- MnAu2 [C2/m], on the lattice of MnPd2: DFT-PBEsol density of states within about 0.2 eV of the Fermi level 0.496 states/eV per atom, largest spin moment on one atom 3.539 μB; vs expt.: unstrained MnAu2 (I4/mmm): ordered moment 3.5 μB (for Mn)
- ordered In0.5Al0.5Sb0.5As0.5 [#25]: sX-LDA computed smallest direct gap 0.587 eV
- Ti3Ru2Cu [P-3m1]: DFT-PBEsol formation energy -0.50 eV/atom
- Ca4Mg2As2BiSb [#8], +1% strain along [001], no Poisson relaxation: DFT-r2SCAN hole mass (harmonic mean over directions) 0.462 m_e
- MgLi2PbS4 [#121]: DFT-PBEsol (remark: without LO-TO splitting) highest zone-center phonon frequency 389 cm-1
- La2ScInO6 [#12]: GW (G0W0 from r²SCAN) computed smallest direct gap 6.047 eV
- ordered VTiS2.5Se1.5 [#6]: HSE06+D3(BJ) largest spin moment on one atom 1.543 μB
- Fe6Ga2N [#123], +2.4% isotropic strain within the (001) plane: DFT-HSE06 largest spin moment on one atom 2.857 μB
- BiAs2PSe2Te4 [Pm]: B3LYP (remark: doubtful) computed band gap 0.77 eV
- HfCrAl6 [#123]: DFT-HSE06 net magnetic moment 0.32 μB/atom
- YbGa2P2 [#164]: mBEEF volume 19.7 Å³/atom
- Sr2HfFeO6 [#225]: DFT-PBEsol volume 11.9 Å³/atom
- CaLi [Pm-3m]: PET-OMAD-S (machine-learned potential) bulk modulus 16 GPa
- ZrNbO4 [#166]: PET-MAD-S 1.6 (machine-learned potential) volume 10.6 Å³/atom
- BaSbO3 [C2/m]: WC computed smallest direct gap 1.602 eV; vs expt.: BaSbO3 (breathing-distorted cubic perovskite, Fm-3m): smallest direct gap 2.54 eV (powder, 300 K, diffuse reflectance spectroscopy)
- FeCoPd6 [#123], -2.25% isotropic strain within the (001) plane: rVV10 density of states within about 0.2 eV of the Fermi level 1.208 states/eV per atom, spin polarisation near the Fermi level -63.06 %, largest spin moment on one atom 3.277 μB, magnetocrystalline anisotropy (positive for an easy axis) 0.048 meV/atom, magnetocrystalline anisotropy per volume (positive for an easy axis) 0.525 MJ/m³, orbital moment of the most magnetic element 0.080 μB